1. Ba2TiSnO6 (P4/mmm), +1.5% biaxial strain in the (001) plane: HSE06 calculated energy band gap 3.26 eV
2. SnGeSi12 (R3m), +1.5% biaxial strain in the (0001) plane, other dimensions held: PBEsol calculated energy band gap 0.00 eV
3. brookite titania (Pbca): HSE06 calculated energy band gap 3.79 eV; vs observed: band gap = 3.0 eV (brookite)
4. rhombohedral Li2TaNbO6 (R-3), (0001)-plane biaxial strain: -4.5%, cell clamped out of plane: HSE06@PBE calculated energy band gap 5.03 eV
5. NaAgSe (P4/nmm): LDA calculated energy band gap 0.24 eV
6. titanium(III) oxychloride, sheet, in-plane εxx = εyy = +1.2%: PBE calculated energy band gap 0.00 eV
7. zinc(II) oxide, +2% axial strain in the [1-100] direction: GW (G0W0@PBE) calculated energy band gap 1.99 eV; vs observed: unstrained ZnO (wurtzite, P63mc): band gap = 3.37 eV
8. rhombohedral Rb2SBr3I3 (R3m): LDA calculated energy band gap 0.37 eV
9. trigonal W3MoS2Se6 (P3m1): HSE06 calculated energy band gap 0.98 eV
10. monoclinic Ag3SnP7 (P21/m): r2SCAN calculated energy band gap 0.72 eV
11. monoclinic SnSSe (P2/m), +3% axial strain in the [001] direction: GLLB-SC calculated energy band gap 1.19 eV; vs observed: SnSSe (alloy, P-3m1): band gap = 1.59 eV (nanostructure, diffuse reflectance)
12. tetragonal GaZn2 (I4/mmm), at the lattice parameters of GaAl2: PBE+D3 calculated energy band gap 0.00 eV
13. ZrTiO4 (Cmmm), +1% biaxial strain in the (001) plane: HSE06 calculated energy band gap 3.55 eV; vs observed: unstrained ZrTiO4 (alloy, Pbcn): band gap = 3.65 eV (diffuse reflectance at room temperature)
14. HP3-silicon disulfide: WC calculated energy band gap 2.89 eV
15. tetragonal Fe2SeTe (P4mm): rev-vdW-DF2 calculated energy band gap 0.00 eV
16. monoclinic ScGaAl2N4 (Cm), pressure: 7.5 GPa: PBEsol calculated energy band gap 3.13 eV